Computed values

1. Al4PAs3 (No. 8): r2SCAN V/N 22.3 Å³ per atom
2. InGa3Se3S (No. 156), at 1.5 GPa: rev-vdW-DF2 V/N 24.1 Å³ per atom
3. CrW3C2N2 (No. 42), +2.4% biaxial strain in the (001) plane: PBE V/N 10.2 Å³ per atom
4. rock-salt PbTe (Fm-3m): GFN1-xTB (tight binding) V/N 30.2 Å³ per atom [lab value: volume = 33.61 Å³/atom (298 K, diffraction)]
5. W2MoO9 (No. 123): CHGNet 0.3.0 (machine-learned potential) V/N 14.4 Å³ per atom
6. Pt3Al (No. 221), +0.8% biaxial strain in the (001) plane: PET-OMat-S (machine-learned potential) V/N 15.1 Å³ per atom
7. Mg4HfSiO8 (C2/m), -1% uniaxial strain along [010]: PBE V/N 10.9 Å³ per atom
8. alpha-Zn3P2, -1% biaxial strain in the (100) plane: PET-OMAD-S+D3(BJ) (machine-learned potential) V/N 17.1 Å³ per atom [lab value: unstrained Zn3P2 (P42/nmc): volume = 18.59 Å³/atom (diffraction)]
9. CdHg2Zn2Te5 (No. 44): PBE V/N 33.7 Å³ per atom
10. Ti4HfCN4 (R3m), -1% uniaxial strain along [11-20]: PET-MAD-S 1.6 (machine-learned potential) V/N 10.1 Å³ per atom
11. Sc2Ga3BN6 (Cm): PET-OMat-S (machine-learned potential) V/N 11.4 Å³ per atom
12. fcc Ag: optB88-vdW V/N 17.5 Å³ per atom [lab value: volume = 16.87 Å³/atom (diffraction)]